{"compound": "HfS3SeTi", "space_group": "Cm", "system": "Te substituting for S (TeS) (site 6 of 6), 1 out of 18", "method": "HSE06+D3(BJ)", "calculated widest DOS gap near the Fermi level E_F [eV]": 0.817, "calculated electronic gap between occupied and empty levels [eV]": 0.817}
{"compound": "Bi3CsMg4", "space_group": "P4/mmm", "system": "neutral O in an interstitial position (O_{i}), 32-atom simulation cell", "method": "GW (G₀W₀@r²SCAN)", "calculated widest DOS gap near the Fermi level E_F [eV]": 0.654, "calculated electronic gap between occupied and empty levels [eV]": 0.654}
{"compound": "Ca2PbSrTe4", "space_group": "P2/m", "system": "neutral Sr monovacancy (VSr), 32-atom simulation cell", "method": "DFT (r2SCAN)", "calculated widest DOS gap near the Fermi level E_F [eV]": 2.413, "calculated electronic gap between occupied and empty levels [eV]": 0.000}
{"compound": "CdMgTe6Zn4", "space_group": "P3m1", "method": "hybrid DFT (HSE06)", "calculated widest DOS gap near the Fermi level E_F [eV]": 1.869, "calculated electronic gap between occupied and empty levels [eV]": 1.869}
{"compound": "STe", "space_group": "P212121", "system": "neutral S on the Te site (STe) (site 2 of 2), 32-atom simulation cell", "method": "DFT (LDA)", "calculated widest DOS gap near the Fermi level E_F [eV]": 0.857, "calculated electronic gap between occupied and empty levels [eV]": 0.857}
{"compound": "Cd2Zn4S5Se", "space_group": "Cm", "system": "neutral Cd interstitial, 36-atom cell", "method": "DD-PBE0", "calculated widest DOS gap near the Fermi level E_F [eV]": 0.869, "calculated electronic gap between occupied and empty levels [eV]": 0.684}
{"compound": "Hf3S4Se4Zr", "space_group": "P2/m", "system": "neutral Se monovacancy (VSe) (next to 1 Hf and 2 Zr), 24-atom simulation cell", "method": "HSE06+D3(BJ)", "remark": "doubtful: the moment doesn't fit the electron count, so bands are partly filled on this k-mesh", "calculated widest DOS gap near the Fermi level E_F [eV]": 0.350, "calculated electronic gap between occupied and empty levels [eV]": 0.000, "total spin magnetic moment of the cell [μB]": 1.5, "largest single-site spin moment (m_max) [μB]": 0.240}
{"compound": "fergusonite LaNbO4", "space_group": "C2/c", "system": "Sb substituting for Nb, 1 in 4", "method": "CAM-B3LYP", "remark": "doubtful: the cell's symmetry or starting geometry may have kept it from a lower structure", "calculated widest DOS gap near the Fermi level E_F [eV]": 8.718, "calculated electronic gap between occupied and empty levels [eV]": 8.718, "lab value": "undoped LaNbO4 (monoclinic fergusonite, C2/c): band gap = 4.35 eV (powder, UV-vis diffuse reflectance)"}
{"compound": "Cd2S3SeZn2", "space_group": "Amm2", "system": "Hg substituting for Zn (HgZn), 1 out of 8", "method": "DFT (LDA)", "calculated widest DOS gap near the Fermi level E_F [eV]": 0.818, "calculated electronic gap between occupied and empty levels [eV]": 0.818}
{"compound": "GaInP2", "space_group": "P3m1", "method": "PBE0", "calculated widest DOS gap near the Fermi level E_F [eV]": 2.355, "calculated electronic gap between occupied and empty levels [eV]": 2.355, "lab value": "GaInP2 (alloy, F-43m): band gap = 1.9 eV (295 K)"}
{"compound": "AsGa2In4P5", "space_group": "Pm", "system": "neutral Ga monovacancy (VGa) (next to 4 P), 24-atom simulation cell", "method": "DFT (r2SCAN)", "remark": "doubtful: the moment doesn't fit the electron count, so bands are partly filled on this k-mesh", "calculated widest DOS gap near the Fermi level E_F [eV]": 0.589, "calculated electronic gap between occupied and empty levels [eV]": 0.000}
{"compound": "InN2Sc", "space_group": "P-4m2", "system": "neutral Sc monovacancy (VSc), 32-atom simulation cell", "method": "M11", "calculated widest DOS gap near the Fermi level E_F [eV]": 4.407, "calculated electronic gap between occupied and empty levels [eV]": 4.407, "total spin magnetic moment of the cell [μB]": 3, "largest single-site spin moment (m_max) [μB]": 0.479}
{"compound": "murdochite-type Mg6MnO8", "system": "Na substituting for Mg (NaMg), Na doping level: 4.17%", "method": "HSE12", "calculated widest DOS gap near the Fermi level E_F [eV]": 3.815, "calculated electronic gap between occupied and empty levels [eV]": 0.258, "total spin magnetic moment of the cell [μB]": 11, "largest single-site spin moment (m_max) [μB]": 2.843}
{"compound": "Mo2S3Se", "space_group": "R3m", "system": "As substituting for Se (AsSe) (site 1 of 2), 1 out of 6", "method": "HSE06+D3(BJ)", "remark": "doubtful: the run may have ended in a false, metastable or unconverged electronic or spin state", "calculated widest DOS gap near the Fermi level E_F [eV]": 0.557, "calculated electronic gap between occupied and empty levels [eV]": 0.000, "total spin magnetic moment of the cell [μB]": 0.500, "largest single-site spin moment (m_max) [μB]": 0.137, "lab value": "Mo2S3Se (alloy, P63/mmc): optical gap = 1.79 eV (1 layer, photoluminescence)"}
{"compound": "Br6CdV2", "system": "2D form", "method": "hybrid DFT (HSE06)", "calculated widest DOS gap near the Fermi level E_F [eV]": 3.461, "calculated electronic gap between occupied and empty levels [eV]": 3.461, "largest single-site spin moment (m_max) [μB]": 2.689}
{"compound": "Hf2S4Se2Ti", "space_group": "P-3m1", "method": "HSE06+D3(BJ)", "calculated widest DOS gap near the Fermi level E_F [eV]": 0.616, "calculated electronic gap between occupied and empty levels [eV]": 0.616}
{"compound": "CdSb2Se4", "space_group": "C2/m", "system": "Hf substituting for Sb, 1 in 12", "method": "HSE06+D3(BJ)", "calculated widest DOS gap near the Fermi level E_F [eV]": 0.859, "calculated electronic gap between occupied and empty levels [eV]": 0.000}
{"compound": "C2CuN3", "space_group": "Cmcm", "method": "MVS", "calculated widest DOS gap near the Fermi level E_F [eV]": 2.365, "calculated electronic gap between occupied and empty levels [eV]": 2.365}
{"compound": "ScZnRhO4", "space_group": "Imma", "method": "DD-RSH-CAM", "calculated widest DOS gap near the Fermi level E_F [eV]": 4.077, "calculated electronic gap between occupied and empty levels [eV]": 4.077}
{"compound": "Ba2O6SnTi", "space_group": "Amm2", "method": "DD-RSH-CAM", "calculated widest DOS gap near the Fermi level E_F [eV]": 5.019, "calculated electronic gap between occupied and empty levels [eV]": 5.019}
{"compound": "AlAs3In6P4", "space_group": "Cm", "method": "DFT (r2SCAN)", "calculated widest DOS gap near the Fermi level E_F [eV]": 0.642, "calculated electronic gap between occupied and empty levels [eV]": 0.642}
{"compound": "Cd8S3Se5", "space_group": "P3m1", "method": "DD-r²SCANH", "calculated widest DOS gap near the Fermi level E_F [eV]": 2.075, "calculated electronic gap between occupied and empty levels [eV]": 2.075}
{"compound": "Ba2YInSe5", "space_group": "P21", "system": "As substituting for Se (next to 1 Y), 1 in 20", "method": "HISS", "remark": "doubtful", "calculated widest DOS gap near the Fermi level E_F [eV]": 1.299, "lab value": "undoped Ba2YInSe5 (Cmc21): band gap = 2.31 eV (powder, diffuse reflectance)"}
{"compound": "FHK2", "space_group": "P4/mmm", "system": "Ba substituting for K (BaK) (next to 4 F and 2 H), 1 out of 16", "method": "DFT-PBEsol", "remark": "doubtful: the moment doesn't fit the electron count, so bands are partly filled on this k-mesh", "calculated widest DOS gap near the Fermi level E_F [eV]": 3.390, "calculated electronic gap between occupied and empty levels [eV]": 0.000}